r2SCAN+rVV10 predicts that caesium hexafluorobismuthate [R-3, #148] (biaxial ε∥ = -0.5%, (0001) plane) has a theoretical band gap Eg of 3.4 eV.
PBEsol predicts that Ni3Sn3Sb [Cm, #8] has a density of states within about 0.2 eV of the Fermi energy of 0.455 states/eV per atom.
PBE predicts that tetragonal lead(II) titanate (under uniaxial strain of -2.25% in the [001] direction, other dimensions fixed) has a lowest q = 0 optical phonon frequency ν_opt (minus sign if imaginary) of 96.92 1/cm, a mean clamped-ion dielectric constant of 6.312, a mean long-wavelength refractive index of 2.512 and a birefringence n∥ − n⊥ relative to the optic axis of -0.078. In the lab, unstrained PbTiO3 (P4mm) shows an electronic permittivity of 7 (300 K) and a refractive index of 2.668 (ceramic, at 633 nm, 300 K, ellipsometry).
PBE gives lithium iron dioxide [P6_3mc, #186] (biaxially strained by +1.5% in the (0001) plane, cell otherwise fixed) (remark: not the ground state) a net magnetization of 1.2 μB/atom.